Calculated properties

Task: estimate the r2SCAN result for NaAmP₂S₆ in P1̄.
Answer: volume 23.6 Å³ per atom

Q: What does r²SCAN+U give for barium cobalt arsenate in R3̄?
A: The volume is 13.1 Å³ per atom.
When it is measured, the volume is 13.08 Å³/atom (293 K, diffraction).

Q: What does r2SCAN give for MgZrGa2 in P4/mmm?
A: The volume is 17.8 Å³ per atom.

Q: What does r²SCAN+U give for Ca2CrRhO6 in P21/c?
A: The volume is 10.9 Å³ per atom.

Task: estimate the r2SCAN result for Ba₂ScInO₆ in Fm3̄m.
Answer: volume 14.9 Å³ per atom

Task: estimate the r2SCAN result for Y(SeO3)2 in P21/c.
Answer: volume 14.6 Å³ per atom

Q: What does r2SCAN give for SrSc2Pt9 in R-3m?
A: The volume is 18.0 Å³ per atom.

Q: What does r2SCAN give for Ni₂CuAl in Fm3̄m?
A: The volume is 11.3 Å³ per atom.

Task: estimate the r²SCAN+rVV10 result for Pt3SnBi5 in P2/m.
Answer: volume 25.8 Å³ per atom

Q: What does r²SCAN+rVV10 give for Cu₅(NH₃)₄(CN)₆ in P2₁/c?
A: The volume is 10.4 Å³ per atom.
Measurements on it find a volume of 11.46 Å³/atom (295 K, diffraction).

Task: estimate the r2SCAN result for ZrZnGe₂ in P4/nmm.
Answer: volume 17.2 Å³ per atom

Q: What does r²SCAN+U give for BaCuOsO5 in C2/c?
A: The volume is 13.7 Å³ per atom.

Task: estimate the r²SCAN+rVV10 result for La₄AuTe₃ in Cmmm.
Answer: volume 33.0 Å³ per atom

Task: estimate the r2SCAN result for Ta₆Co₇ in R3̄m.
Answer: volume 13.5 Å³ per atom

Q: What does r2SCAN give for Pd₁₄CuAg in Amm2?
A: The volume is 14.9 Å³ per atom.

Task: estimate the r2SCAN result for Hf₃Mn₄P₄ in Immm.
Answer: volume 14.2 Å³ per atom